Within HSE06, tetragonal BaCoP2Rh (I-4m2) (same cell size and shape as BaRhCoAs2) (remark: without LO-TO splitting) is found to have a maximum zone-center phonon frequency (no LO-TO splitting) of 369 1/cm.

trigonal S5SeSn2Zr (P3m1) was studied in r²SCAN+D3(BJ) (remark: without LO-TO splitting), where its maximum zone-center phonon frequency (no LO-TO splitting) equals 354 1/cm.

Cu3In (Pm-3m) was studied in r2SCAN (remark: without LO-TO splitting), where its maximum zone-center phonon frequency (no LO-TO splitting) equals 209 1/cm.

alpha-boron (R-3m) was studied in r²SCAN+D4 (remark: without LO-TO splitting), where its maximum zone-center phonon frequency (no LO-TO splitting) equals 1201 1/cm.

rock salt magnesium selenide (uniaxial [001] strain of +3.6%) was studied in r²SCAN+D3(BJ) (remark: without LO-TO splitting), where its maximum zone-center phonon frequency (no LO-TO splitting) equals 211 1/cm.

L12 Mn3Ge (Pm-3m) (+2% biaxial strain in the (001) plane, other dimensions held) was studied in r2SCAN (remark: without LO-TO splitting), where its maximum zone-center phonon frequency (no LO-TO splitting) equals 249 1/cm.

Within HSE06, hexagonal AuGaN2Zr4 (P-6m2) (remark: without LO-TO splitting) is found to have a maximum zone-center phonon frequency (no LO-TO splitting) of 517 1/cm.

Within BEEF-vdW, SnGeSe4 (C2/m) (+0.75% biaxial strain in the (100) plane) (remark: without LO-TO splitting) is found to have a maximum zone-center phonon frequency (no LO-TO splitting) of 254 1/cm.

tetragonal CuSiY (P4/nmm) was studied in PBEsol (remark: without LO-TO splitting), where its maximum zone-center phonon frequency (no LO-TO splitting) equals 318 1/cm.

Experimentally, SiC (3-layer polytype, F-43m) has a highest zone-centre phonon of 795 cm⁻¹ (Raman). Within PBEsol, trigonal silicon carbide (P3m1) (remark: without LO-TO splitting) is found to have a maximum zone-center phonon frequency (no LO-TO splitting) of 922 1/cm.

Within PBEsol, VRhSn (F-43m) (remark: without LO-TO splitting) is found to have a maximum zone-center phonon frequency (no LO-TO splitting) of 230 1/cm.

Within PET-OMAD-S (machine-learned potential), monoclinic Cu5Ir2 (C2/m) (remark: without LO-TO splitting) is found to have a maximum zone-center phonon frequency (no LO-TO splitting) of 249 1/cm.

Within GAM, rhombohedral Cs2O3Sn2 (R-3m) (remark: without LO-TO splitting) is found to have a maximum zone-center phonon frequency (no LO-TO splitting) of 592 1/cm.

tetragonal PtTa (P4/mmm) was studied in SevenNet-l3i5 (machine-learned potential) (remark: without LO-TO splitting), where its maximum zone-center phonon frequency (no LO-TO splitting) equals 168 1/cm.

orthorhombic CoLaY (Immm) (uniaxial [100] strain of +0.8%) was studied in r2SCAN (remark: without LO-TO splitting), where its maximum zone-center phonon frequency (no LO-TO splitting) equals 179 1/cm.

Within r2SCAN, SrPdSb (P-6m2) (+1% uniaxial strain along [1-100]) (remark: without LO-TO splitting) is found to have a maximum zone-center phonon frequency (no LO-TO splitting) of 189 1/cm.